Calculated properties

- half-Heusler YPdBi (F-43m): PET-OMat-S (machine-learned potential) (remark: without LO-TO splitting) top zone-centre optical mode 151 1/cm
- WS2, sheet, +0.8% biaxial strain in its plane: PBE (remark: without LO-TO splitting) top zone-centre optical mode 423 1/cm
- In3Al2BN6 (P3m1): PET-OMAD-S (machine-learned potential) (remark: without LO-TO splitting) top zone-centre optical mode 1149 1/cm
- tetragonal scandium gallium nitride ScGaN₂ (P4/mmm, no. 123): PET-OMat-S (machine-learned potential) (remark: without LO-TO splitting) top zone-centre optical mode 537 1/cm
- 1T-titanium ditelluride (P-3m1, no. 164): r2SCAN+rVV10 (remark: without LO-TO splitting) top zone-centre optical mode 270 1/cm
- orthorhombic intermetallic MnPdCoPt₅ (Pmm2, no. 25): PET-OMat-S (machine-learned potential) (remark: without LO-TO splitting) top zone-centre optical mode 206 1/cm
- tetragonal germania (I4₁/amd, no. 141): SevenNet-0+D3(BJ) (machine-learned potential) (remark: without LO-TO splitting) top zone-centre optical mode 825 1/cm; vs experiment: GeO2 (rutile-type, P42/mnm): highest zone-centre phonon = 873 cm⁻¹ (300 K, micro-Raman spectroscopy)
- tetragonal intermetallic CoCu₅ (P4/mmm, no. 123): EAM (force field) (remark: without LO-TO splitting) top zone-centre optical mode 287 1/cm